Simulation summary

SnPt2SSe5 in P3m1 by r²SCAN+D3(BJ) -> atomic volume 22.3 Å3/atom
SnBiSe3 in R-3, #148, -0.8% isotropic strain within the (0001) plane by HSE06+D3 -> calculated lowest direct bandgap 0.706 eV, elastic strain energy 0.988 meV per atom, mean in-plane stress σ∥ (positive = tensile) -0.661 GPa
YFe2Al2 in I4/mmm, spins alternating (110) planes by DFT (PBEsol) -> atomic volume 15.9 Å3/atom
ZrTa3C4 in C2/m, #12, ε_[100] = +1.6%, uniaxial by DFT (PBEsol) -> atomic volume 11.4 Å3/atom
Co6PtGe4 in P3m1, #156 by SevenNet-0 (machine-learned potential) -> elastic constant C44 22.63 GPa, isotropic Poisson ratio (VRH) 0.426, polycrystalline longitudinal sound velocity 4.159 km s⁻¹, vt (polycrystal) 1.489 km s⁻¹, Debye temperature derived from elastic moduli 212.0 K
Zr5TaGe4 in P4/m, #83, -1% isotropic strain within the (001) plane by GAM (remark: doubtful: the k-mesh, or the interpolation on it, may be too coarse) -> DOS within ~0.2 eV of EF 0.608 states/eV per atom
MgHf2Pt4Zn in R-3m, #166, ε_[0001] = +1.2%, uniaxial by r2SCAN meta-GGA -> lattice parameter a 4.532 Å, c-axis lattice parameter 22.53 Å, density ρ 15.26 g/cc, average nearest-neighbor distance 2.772 Å, minimum distance from Mg to its nearest neighbors 2.771 Å, longest Mg bond length in the first coordination shell 2.824 Å
Na2CdSiSe4 in I-42m, #121 by DFT (PBEsol) -> calculated lowest direct bandgap 1.564 eV
TiIrCuAl5 in P3m1, #156, +1% isotropic strain within the (0001) plane by r2SCAN meta-GGA -> lattice parameter a 4.242 Å, c-axis lattice parameter 7.946 Å, density ρ 5.882 g/cc, average nearest-neighbor distance 2.542 Å, minimum distance from Ir to its nearest neighbors 2.494 Å, longest Ir bond length in the first coordination shell 2.877 Å
BiAlCl6 in R-3 by SevenNet-0 (machine-learned potential) -> elastic constant C44 23.07 GPa, isotropic Poisson ratio (VRH) 0.190, polycrystalline longitudinal sound velocity 3.411 km s⁻¹, vt (polycrystal) 2.110 km s⁻¹, Debye temperature derived from elastic moduli 232.5 K
SiO2 in Cc, #9, -0.75% isotropic strain within the (001) plane by r²SCAN0 -> calculated lowest direct bandgap 8.540 eV; vs observed: unstrained SiO2 (P42/mnm): optical gap = 8.75 eV (single crystal, 290 K, optical absorption threshold)
AlBPSb in Pm, #6, -3% isotropic strain within the (001) plane by DFT (PBEsol) -> reflectivity at 589 nm 35.75 %, refractive index n (λ = 589 nm) 3.752, extinction coefficient at 589 nm 0.882, refractive index n (λ = 193 nm) 1.248, extinction coefficient at 193 nm 2.758